## Sr6SeTe5 [C2/m], Bi substituting for Te (site 1 of 3), 1 in 15
HSE06+SOC results
remark: doubtful
calculated largest energy gap near the Fermi level: 0.801 eV
total spin magnetic moment of the cell: 0.390 μB
maximum spin magnetic moment on a single atom: 0.125 μB
maximum on-site orbital magnetic moment (absolute value): 0.077 μB

## tetragonal HfBaN2 [P4/nmm, no. 129], titanium-on-hafnium substitution (Ti_{Hf}), 1 out of 8
TASK results
calculated largest energy gap near the Fermi level: 2.017 eV
calculated E_LUMO − E_HOMO: 2.017 eV
lab value: undoped HfBaN2 (P4/nmm): band gap 2.17 eV (polycrystal, optical absorption edge)

## orthorhombic Mo3V13 [Amm2, no. 38], neutral molybdenum vacancy (Vac_{Mo}) (next to 3 Mo and 11 V), 32-atom host supercell
HSE06 results
electronic density of states near the Fermi level (within about 0.4 eV): 0.978 states/eV per atom

## monoclinic TaBiBa2O6, magnesium-on-bismuth substitution (Mg_{Bi}), 1 out of 4
HSE06 results
remark: doubtful: it includes the strain energy of another functional's geometry
substitutional energy: -2.5 eV

## monoclinic Ga5NPAs3 [Cm, no. 8], (010) surface plane, film thickness 7.6 Å
WC results
electron affinity: 3.7 eV

## InGa2B2Sb5 [R3m]
MACE-MPA-0 (machine-learned potential) results
Voigt–Reuss–Hill shear modulus: 22.41 GPa
Hill Young's modulus EH: 59.07 GPa
second-order elastic constant C11: 76.80 GPa
second-order elastic constant C12: 32.40 GPa
second-order elastic constant C13: 41.15 GPa
second-order elastic constant C33: 116.8 GPa

## PbSn3Se4 [Cmmm], P substituting for Se (next to 1 Pb and 5 Sn), 1 in 16
LDA results
remark: doubtful: it includes the strain energy of another functional's geometry
substitutional energy: 1.2 eV

## tetragonal Ga2Mg3Si3N8 [P-4, no. 81], aluminum-on-gallium substitution (Al_{Ga}) (site 1 of 2), 1 out of 4
DSH results
calculated largest energy gap near the Fermi level: 5.041 eV
calculated E_LUMO − E_HOMO: 5.041 eV

## rhombohedral Bi2Au3Na2Rb [R-3m, no. 166], strontium-on-rubidium substitution (Sr_{Rb}), 1 out of 4
HSE06 results
calculated E_LUMO − E_HOMO: 0.000 eV

## monoclinic Ni2PtCo3 [C2/m, no. 12], (110) surface plane, film thickness 9.7 Å
N12 results
magnetization M: 1.1 Bohr magnetons per atom

## rhombohedral LuNa3Cl6 [R3, no. 146], neutral sodium vacancy (V_{Na}) (site 3 of 3), 30-atom host supercell
r2SCAN+D4 results
calculated largest energy gap near the Fermi level: 6.107 eV
calculated E_LUMO − E_HOMO: 0.000 eV

## tetragonal NiPdLaGe2 [P4/nmm, no. 129], (100) surface plane, film thickness 8.4 Å
PBEsol results
WF: 4.0 eV

## orthorhombic WHfSi [Pnma, no. 62], indium-on-silicon substitution (In_{Si}), 1 out of 8
r²SCAN results
electronic density of states near the Fermi level (within about 0.4 eV): 0.338 states/eV per atom

## tetragonal Fe4TaHf5 [P4/mmm, no. 123]
PBEsol results
bulk modulus K: 178 GPa

## hexagonal CuPdLa2Ge2 [P-6m2, no. 187], neutral germanium vacancy (V_{Ge}) (next to 3 Pd), 24-atom host supercell
HSE12 results
remark: doubtful: the cell's symmetry or starting geometry may have kept it from a lower structure
electronic density of states near the Fermi level (within about 0.4 eV): 0.289 states/eV per atom

## monoclinic disodium cyanamide [C2/m, no. 12], (100) surface plane, film thickness 14.2 Å
PBEsol results
calculated bandgap energy: 2.5 eV